Simulation summary

Formula	Space group	Case	Functional	Remark	Result	experiment
bismuth iron oxide	No. 160	-	PBE	doubtful	computed band gap Eg 0.74 eV	-
magnesium metaniobate	No. 136	-	PBE	-	mean atomic volume 11.7 A^3/atom	MgNb2O6 (Pbcn): volume = 11.31 Å³/atom (diffraction)
lithium chromite	No. 12	-	optB86b-vdW	-	largest single-site spin moment (m_max) 2.685 μ_B	LiCrO2 (R-3m): ordered moment = 2.68 μB (for Cr, give or take 0.13)
CdMgSSe	Pmm2	-	TASK	-	directionally averaged hole effective mass (harmonic mean) 0.586 mₑ	-
Nb₃TiC₂	No. 8	-	PBE	doubtful	density of states within about 0.2 eV of the Fermi energy 0.356 states/eV per atom	-
CoAl	P63/mmc	spins alternating (0001) planes	PBE	-	density of states within about 0.4 eV of the Fermi energy 0.824 states/eV per atom; largest single-site spin moment (m_max) 0.670 μ_B	-
RbTlBi₂O₄	No. 5	-	PBE	-	computed min. direct gap 2.083 eV	-
Fe₃GaO₆	No. 146	(0001) biaxial strain, ε = +1%	mBJ	-	net magnetization 0.50 μ_B/atom	-
TiAgAl₂	No. 123	-	PBE	-	wavenumber of the lowest-lying optical phonon at the Brillouin zone centre (negative if imaginary) 142.2 cm^-1	-
Ba₂Zr₆BCl₁₇	No. 87	under 1.5 GPa	PBEsol	-	volumetric strain -6.473 %	-
SnSi₄Ge₅	No. 160	(0001) biaxial strain, ε = +1%	AM05	-	density of states within about 0.2 eV of the Fermi energy 0.037 states/eV per atom	-
cubic lead zirconium oxide	-	in the BaZrO₃ lattice	PBEsol	-	wavenumber of the lowest-lying optical phonon at the Brillouin zone centre (negative if imaginary) -131.0 cm^-1; mean clamped-ion dielectric constant 6.984; long-wavelength refractive index n∞ averaged over polarisation directions 2.643; birefringence (ne − no) 0.000	unstrained PbZrO3 (Pbam): electronic permittivity = 4.8, refractive index = 2.18 (at 589 nm, middle principal value)